DFT results

## rutile-type ZrO2, -2.25% equibiaxial strain in (001)
GGA-PBEsol results
lattice constant a: 4.744 Å
lattice constant c: 3.295 Å
density: 5.518 g/cm³
mean distance to the nearest neighbour: 2.058 Å
shortest distance from Zr to its first shell of neighbours: 2.058 Å
longest distance from Zr to its first shell of neighbours: 2.097 Å
measured: unstrained ZrO2 (phase not stated): density = 6.1 g/cm³ (structural zirconia ceramic)

## orthorhombic SnCdZn3Ag3 (space group No. 25), -0.8% equibiaxial strain in (100)
r²SCAN results
remark: doubtful: the k-mesh, or the interpolation on it, may be too coarse
density of states within about 0.2 eV of the Fermi level: 0.299 states/eV per atom

## cubic Co7Nb4Ge6 (space group No. 229)
SevenNet-0 (machine-learned potential) results
longitudinal speed of sound in a polycrystal: 5.624 km/s
transverse speed of sound in a polycrystal: 2.615 km/s
elastic Debye temperature: 368.6 K

## monoclinic WTiO5 (space group No. 6), -1% equibiaxial strain in (001)
optB88-vdW results
mean electron effective mass: 0.68 m_e

## rhombohedral CrZrCSi (space group No. 160), with the lattice vectors of TiCrCSi
GGA-PBEsol results
theoretical band gap: 0.00 eV

## YGaN2 (space group P3m1)
MACE-MPA-0 (machine-learned potential) results
volume: 15.3 Å³/atom

## GaAlIn2Se2Te2, free-standing 2D crystal
GGA-PBEsol results
theoretical smallest direct gap: 1.190 eV

## hexagonal CrN (space group No. 187)
PET-MAD-S 1.6 (machine-learned potential) results
elastic constant C44: 115.2 GPa
Poisson's ratio (Hill average): 0.253
longitudinal speed of sound in a polycrystal: 8.412 km/s
transverse speed of sound in a polycrystal: 4.841 km/s
elastic Debye temperature: 797.1 K
measured: CrN (Fm-3m): Poisson's ratio = 0.22 (film)

## TiO2-II (space group No. 60), -0.5% [001] uniaxial strain
PET-MAD-S 1.6 (machine-learned potential) results
lowest optical phonon at the zone centre (negative if imaginary): 128.5 cm⁻¹

## tetragonal Zn2MgTe3 (space group No. 115), +2.25% shear, axes [100] and [001]
GGA-PBE results
hole mass (harmonic mean over directions): 0.300 m_e

## Sc3InN4 (space group R-3m), -1.5% uniaxial strain along [0001]
GGA-PBEsol results
volume: 11.4 Å³/atom

## monoclinic Bi2Sn6AuPd (space group No. 3), -2.4% equibiaxial strain in (100)
PET-MAD-S 1.6 (machine-learned potential) results
volume: 25.7 Å³/atom